DFT results

[GGA-PBEsol] zinc blende BP (space group F-43m, no. 216): hole eff. mass (directional harmonic avg.) = 0.279 m0
[GGA-PBE] Fe3TlTe3 (space group P63/m, no. 176), +1.6% uniaxial strain parallel to [0001]: net magnetization = 0.89 μB per atom
[GGA-PBE] AlN (space group F-43m, no. 216), -0.8% equibiaxial strain in (110): volume per atom = 10.5 Å3/atom; vs measured: unstrained AlN (P63mc): volume 10.43 Å³/atom (diffraction)
[BLYP] W2CrOsO12 (space group Imm2, no. 44): formation energy per atom = -1.84 eV atom⁻¹
[PET-OMat-S (machine-learned potential)] CuI, atomically thin sheet, in-plane uniaxial ε = +1.5%, ⊥ shortest lattice translation: E_strain = 0.902 meV/atom, in-plane uniaxial stress (+ tensile, − compressive) = 0.450 N/m
[LAK] W3MoSe5Te3 (space group P3m1, no. 156) (remark: doubtful: it includes the strain energy of another functional's geometry): formation energy per atom = -0.30 eV atom⁻¹
[GGA-PBE] ZnReS4 (space group P2/m), at 12 GPa: electronic density of states near the Fermi level (within about 0.2 eV) = 0.443 states/eV per atom
[GGA-PBE] Ni2Ge (space group P63/mmc): volume per atom = 11.9 Å3/atom
[LDA] LiIO3 (space group P63), +3% uniaxial strain along [0001]: volume per atom = 12.3 Å3/atom; vs measured: unstrained LiIO3 (P63): volume 13.44 Å³/atom (diffraction)
[LDA] WTiS3Se (space group P3m1, no. 156), P = 3 GPa: electronic density of states near the Fermi level (within about 0.2 eV) = 0.290 states/eV per atom
[GGA-PBEsol] As2Te3, atomically thin sheet: mean nearest-neighbour distance = 2.598 Å, thickness t measured between outermost atomic centres = 3.203 Å, a-axis length = 4.272 Å, lattice parameter b = 12.92 Å, average nearest-neighbor distance at the 2-coordinate Te site = 2.660 Å
[GGA-PBEsol] HgMnF4 (space group P-43m, no. 215): volume per atom = 18.4 Å3/atom
[GGA-PBEsol] YGaAl2N4 (space group Cm, no. 8): volume per atom = 12.4 Å3/atom
[PET-MAD-S 1.6 (machine-learned potential)] In8N7As (space group Cm, no. 8), +1% equibiaxial strain in (100): volume per atom = 17.0 Å3/atom
[rigid-ion Morse (force field)] SnGeSi4O12 (space group C2, no. 5), -1% equibiaxial strain in (001): E_strain = 0.696 meV/atom, mean in-plane stress σ∥ (positive = tensile) = -0.768 GPa
[r²SCAN] ZnTe (space group P63/mmc, no. 194): electronic density of states near the Fermi level (within about 0.2 eV) = 0.234 states/eV per atom, average Fermi velocity = 5.481 10⁵ m/s
[SevenNet-0 (machine-learned potential)] Si2GeO6 (space group C2), +3.6% biaxial strain in the (001) plane: E_strain = 7.414 meV/atom, mean in-plane stress σ∥ (positive = tensile) = 2.285 GPa
[PET-OMAD-S (machine-learned potential)] Pb2SSe (space group Pmm2, no. 25), P = 1.5 GPa (remark: doubtful: it includes the strain energy of another functional's geometry): enthalpy with the P4/nmm phase taken as zero = 3.98 meV/atom
[LDA] GaAl2N3 (space group Immm, no. 71): volume per atom = 8.5 Å3/atom
[GGA-PBE] Mo4S3Se3Te2 (space group P3m1) (remark: doubtful: the gap is so narrow that the bands may be inverted): hole eff. mass (directional harmonic avg.) = 0.934 m0
[GGA-PBEsol] Ga6P5As (space group P3m1, no. 156), under +4.5% shear between [0001] and [1-100]: computed bandgap = 0.92 eV
[GGA-PBE] tetragonal Mn2Sb (space group P4/nmm): a-axis length = 3.910 Å, length of lattice vector c = 13.06 Å, density ρ = 7.703 g/cm3, mean nearest-neighbour distance = 2.691 Å; vs measured: a = 4.09, c = 6.57 Å (C38 type), density 7 g/cm³ (tetragonal, 298 K)
[GGA-PBEsol] Rb3CrBr6 (space group I4/mmm): formation energy per atom = -1.41 eV atom⁻¹
[GGA-PBE] SiGe (space group P63/mmc): formation energy per atom = 0.35 eV atom⁻¹
[GGA-PBE] Mn2PI (space group Cm, no. 8): electronic density of states near the Fermi level (within about 0.4 eV) = 0.424 states/eV per atom, largest local spin magnetic moment μ_spin = 3.654 μ_B
[rVV10] Hf5C2N3 (space group R-3m): electronic density of states near the Fermi level (within about 0.2 eV) = 0.222 states/eV per atom
[r²SCAN] HfZrSn2O8 (space group I-4) (remark: doubtful): hole eff. mass (directional harmonic avg.) = 2.109 m0
[MACE-MPA-0 (machine-learned potential)] HfNbTiO6 (space group Imm2, no. 44): volume per atom = 10.4 Å3/atom
[GGA-PBEsol] Heusler VCo2Si: electronic density of states near the Fermi level (within about 0.2 eV) = 1.166 states/eV per atom, average Fermi velocity = 1.818 10⁵ m/s, spin polarization P close to the Fermi level = 15.88 %, largest local spin magnetic moment μ_spin = 0.975 μ_B
[PBE+D3(BJ)] Sn3S5Se (space group P3m1, no. 156): volume per atom = 22.9 Å3/atom
[GGA-PBEsol] TbCdAs (space group P-6m2, no. 187): volume per atom = 22.5 Å3/atom
[GGA-PBEsol] ScFeAl2O6 (space group P-3m1, no. 164) (remark: not the ground state): net magnetization = 0.50 μB per atom